At the GGA-PBEsol level, C-site P in C2 S1 Sc4 Se1 (P-6m2) (1 out of 8) shows a density of electronic states g(E) within roughly 0.4 eV on either side of the Fermi level of 0.172 states/eV per atom. According to v2-sregTM, C1 Hf2 N3 Nb2 (P4/mmm) has a density of electronic states g(E) within roughly 0.4 eV on either side of the Fermi level of 0.413 states/eV per atom. At the r2SCAN meta-GGA level, D03 Fe3Al shows a density of electronic states g(E) within roughly 0.4 eV on either side of the Fermi level of 0.767 states/eV per atom, a DOS spin polarization near E_F of -55.53 % and a largest local magnetic moment (spin contribution) of 2.589 Bohr magnetons. When Fe3Al (Fm-3m) is measured, the ordered moment is 1.5 μB (for Fe). According to r2SCAN meta-GGA, Pt-site Ir (next to 8 Pt and 4 V) in Pt3 V2 (I4/mmm) (1 out of 15) has a density of electronic states g(E) within roughly 0.4 eV on either side of the Fermi level of 0.742 states/eV per atom. At the TASK level, Ca3 Cu2 Sb4 Zn2 (P-3m1) shows a density of electronic states g(E) within roughly 0.4 eV on either side of the Fermi level of 0.025 states/eV per atom. According to DFT-LDA, Co-site Nb in CsCl-type CoSi (Pm-3m) (6.25% Nb doping) has a density of electronic states g(E) within roughly 0.4 eV on either side of the Fermi level of 0.731 states/eV per atom and a DOS spin polarization near E_F of -6.46 %. According to r2SCAN meta-GGA, a neutral Pd monovacancy (site 4 of 5) in Mn3 Pd12 Sb1 (P4/mmm) (simulation box of 32 atoms) has a density of electronic states g(E) within roughly 0.4 eV on either side of the Fermi level of 0.643 states/eV per atom, a DOS spin polarization near E_F of -7.95 %, a total spin magnetic moment of the cell of 29.12 Bohr magnetons and a largest local magnetic moment (spin contribution) of 4.332 Bohr magnetons. According to r2SCAN meta-GGA, a neutral vanadium monovacancy in Mg3 Rh4 V1 (P4/mmm) (simulation box of 32 atoms) has a density of electronic states g(E) within roughly 0.4 eV on either side of the Fermi level of 0.519 states/eV per atom, a total spin magnetic moment of the cell of 0.000 Bohr magnetons and a largest local magnetic moment (spin contribution) of 0.000 Bohr magnetons. At the rVV10 level, Pt1 S2 Sn1 Te2 (P3m1) (remark: doubtful: it relaxed to a cell whose proportions differ from the given one's by over 8%) shows a density of electronic states g(E) within roughly 0.4 eV on either side of the Fermi level of 0.422 states/eV per atom. At the HSE06 hybrid DFT level, Nb substituting for Ti in AlB2-type TiB2 (P6/mmm) (6.25% Nb) shows a density of electronic states g(E) within roughly 0.4 eV on either side of the Fermi level of 0.131 states/eV per atom. At the MVS level, Cl6 K2 Nb1 (P-3m1) shows a density of electronic states g(E) within roughly 0.4 eV on either side of the Fermi level of 0.760 states/eV per atom. At the HSE06 hybrid DFT level, Al1 La1 Zn1 (Imm2) (remark: doubtful: the average over energy may be far from the value at the Fermi level itself, and can even change the other way) shows a density of electronic states g(E) within roughly 0.4 eV on either side of the Fermi level of 0.424 states/eV per atom. At the GGA-PBEsol level, Al substituting for Sn (4-fold site) in MgIr2Sn2 (P2/c) (1 in 12) shows a density of electronic states g(E) within roughly 0.4 eV on either side of the Fermi level of 0.387 states/eV per atom. According to HSE06+D3(BJ), S-site Cl in 2H-NbS2 (1 out of 16) (remark: doubtful: the cells may differ in a second way, such as a distortion that only some of them made, so their differences needn't come from the stated change) has a density of electronic states g(E) within roughly 0.4 eV on either side of the Fermi level of 0.425 states/eV per atom. According to r²SCAN+SOC, Zr-site Na (site 1 of 4) in Te6 Zr5 (P-3m1) (1 out of 15) has a density of electronic states g(E) within roughly 0.4 eV on either side of the Fermi level of 0.642 states/eV per atom. At the HSE03 level, V4SO7 (Imm2) (close pair) shows a density of electronic states g(E) within roughly 0.4 eV on either side of the Fermi level of 0.127 states/eV per atom, a DOS spin polarization near E_F of 96.71 %, a total spin magnetic moment of the cell of 6 Bohr magnetons and a largest local magnetic moment (spin contribution) of 1.492 Bohr magnetons. According to HSE06 hybrid DFT, Sn-site As in Ca2 Pd4 Si3 Sn1 (P-4m2) (1 out of 4) has a density of electronic states g(E) within roughly 0.4 eV on either side of the Fermi level of 0.384 states/eV per atom. According to HISS, Zr4WZn3 (P4/mmm) has a density of electronic states g(E) within roughly 0.4 eV on either side of the Fermi level of 0.536 states/eV per atom. At the GGA-PBEsol level, Pd-site In in F2 Pd1 (Pa-3) (1 out of 8) shows a density of electronic states g(E) within roughly 0.4 eV on either side of the Fermi level of 0.748 states/eV per atom. According to r2SCAN meta-GGA, a neutral Ag monovacancy in Ag1 Ca1 In1 Y1 (F-43m) (simulation box of 32 atoms) has a density of electronic states g(E) within roughly 0.4 eV on either side of the Fermi level of 0.513 states/eV per atom. According to mBEEF, Bi3 Ca5 O12 (P-62m) has a density of electronic states g(E) within roughly 0.4 eV on either side of the Fermi level of 0.146 states/eV per atom. According to r2SCAN meta-GGA, a neutral N monovacancy (next to 4 Ta) in C2 N2 Nb1 Ta3 (P3m1) (simulation box of 32 atoms) has a density of electronic states g(E) within roughly 0.4 eV on either side of the Fermi level of 0.449 states/eV per atom. At the r²SCAN+SOC level, In-site Zn (11-fold site) in Au7 In6 Sn2 (R3) (1 out of 12) shows a density of electronic states g(E) within roughly 0.4 eV on either side of the Fermi level of 0.371 states/eV per atom. At the MS0 level, Si-site Ge in Co2 Pd1 Si2 (P4/mbm) (1 out of 12) shows a density of electronic states g(E) within roughly 0.4 eV on either side of the Fermi level of 0.517 states/eV per atom. At the optB88-vdW level, Pt substituting for Si in NiSi2 (Fm-3m) (1 in 32) (remark: doubtful) shows a density of electronic states g(E) within roughly 0.4 eV on either side of the Fermi level of 0.268 states/eV per atom. At the HSE03 level, Mn substituting for Nb (4-fold site) in Nb5Si3 (Fmmm) (1 in 20) shows a density of electronic states g(E) within roughly 0.4 eV on either side of the Fermi level of 0.334 states/eV per atom, a DOS spin polarization near E_F of 12.14 %, a total spin magnetic moment of the cell of 3.175 Bohr magnetons and a largest local magnetic moment (spin contribution) of 3.620 Bohr magnetons. At the MS1 level, In-site Ga in In2 Pt9 Zn1 (P4/mmm) (1 out of 4) shows a density of electronic states g(E) within roughly 0.4 eV on either side of the Fermi level of 0.660 states/eV per atom. At the r²SCAN+rVV10 level, ScNbFeSi2 (C2/m) shows a density of electronic states g(E) within roughly 0.4 eV on either side of the Fermi level of 0.703 states/eV per atom. According to r2SCAN meta-GGA, P-site Sn in hexagonal Cu3P (1 out of 6) has a density of electronic states g(E) within roughly 0.4 eV on either side of the Fermi level of 0.171 states/eV per atom. According to BEEF-vdW, C1 Cr3 N1 (Cmcm) has a density of electronic states g(E) within roughly 0.4 eV on either side of the Fermi level of 0.922 states/eV per atom. At the OFR2 level, a neutral Au interstitial in MgAu5Bi (P4/mmm) (28-atom cell) shows a density of electronic states g(E) within roughly 0.4 eV on either side of the Fermi level of 0.336 states/eV per atom. According to r2SCAN meta-GGA, Mn3 Si1 Ti2 (P63/mmc) has a density of electronic states g(E) within roughly 0.4 eV on either side of the Fermi level of 1.027 states/eV per atom.